* AlB5As6 (Amm2), at 0.5 GPa: PBE+D3(BJ) maximum distance from As to its first-shell neighbors 2.035 Å, dilatation ΔV/V -1.895 %
* c-zirconium(IV) nitride (No. 220): DFT-r2SCAN min. optical phonon freq. at Γ (imag. as negative) 127.3 1/cm
* trigonal cesium bismuth bromide, +4.5% [11̄00] uniaxial strain: PET-MAD-S 1.6 (machine-learned potential) V/N 40.4 Å^3/atom [measured: unstrained Cs3Bi2Br9 (P-3m1): volume 38.79 Å³/atom (diffraction)]
* Fe₂Mn (No. 12), (001) in-plane biaxial strain of +1.5%, no out-of-plane cell relaxation: DFT-PBEsol calculated band gap Eg 0.00 eV
* TaMo₂NbS₈ (No. 187), under 4 GPa pressure: r2SCAN+D3(BJ) dilatation ΔV/V -6.219 %
* Mn3GaN (Pm-3m): revPBE total magnetic moment per atom 0.67 μ_B/atom
* ordered Hf₀.₅Ti₀.₅O₂ (No. 7), +0.5% [100] uniaxial strain: DFT-PBE maximum distance from O to its first-shell neighbors 2.182 Å, strain averaged over the two transverse directions -0.150 %
* CsTlCoO2 (Cccm): DFT-r2SCAN maximum local spin moment 2.540 μB
* WCoGe (P-62m), -2% biaxial strain in the (10-10) plane: DFT-PBEsol V/N 13.0 Å^3/atom
* PtSn₂Se₆ (No. 164), -1.2% [112̄0] uniaxial strain: PBE+D3(BJ) E(ε) − E(0) 0.999 meV atom⁻¹, uniaxial tensile stress (negative in compression) -1.156 GPa
* TaSiC₂ (No. 186), under 5 GPa pressure: optB88-vdW density of states within about 0.2 eV of the Fermi energy 0.355 states/eV per atom
* Zn₃Zr (No. 194): SevenNet-0 (machine-learned potential) V/N 16.5 Å^3/atom
* NiNaKF₄ (No. 42), under 5 GPa pressure: DFT-PBE electron effective mass 8.93 m₀
* CeGd₃O₄ (No. 38), under 15 GPa pressure: DFT-PBE maximum distance from Ce to its first-shell neighbors 2.248 Å, dilatation ΔV/V -11.70 %
* ordered Ta₀.₂Nb₀.₈C (No. 187), at the lattice parameters of TaNb₄N₅: DFT-PBE density of states within about 0.2 eV of the Fermi energy 0.755 states/eV per atom
* TiCa₂GeN₄ (No. 82): DFT-PBEsol reciprocal of the direction-averaged inverse hole effective mass 2.022 m₀
* V₂Ca₂SrO₇ (No. 63): DFT-r2SCAN maximum local spin moment 0.890 μB
* LiAgF2 (R-3m): PBE+D3(BJ) average high-frequency dielectric constant 3.779, orientationally averaged refractive index in the long-wavelength limit 1.944, birefringence (ne − no) -0.250
* CuC₅N₃H₄S (No. 4), ε_biax = -0.5% in the (001) plane: PBE+D3(BJ) (remark: doubtful) electron effective mass 6.48 m₀
* LuYSi₂O₇ (No. 12), ε_biax = -1.5% in the (100) plane: HSE06@PBE calculated minimum direct band gap 6.779 eV
* NbTaAg₂O₆ (No. 146), ε_biax = -2% in the (0001) plane: HSE06@PBE calculated band gap Eg 3.74 eV
* L10 ZnNi (No. 123), ε_biax = +3% in the (001) plane: DFT-r2SCAN calculated band gap Eg 0.00 eV
* ordered Si₀.₅Ge₂.₅C (No. 156): vdW-DF density of states within about 0.4 eV of the Fermi energy 0.304 states/eV per atom
* GaIn₃Se₂S₂ (No. 156), under 6 GPa pressure: PBE+D3(BJ) unit-cell parameter a 3.751 Å, cell parameter along the c axis 15.25 Å, mass per unit volume 5.687 g/cm3, mean nearest-neighbor separation 2.500 Å, shortest bond length from Ga to its first coordination sphere 2.447 Å, maximum distance from Ga to its first-shell neighbors 2.555 Å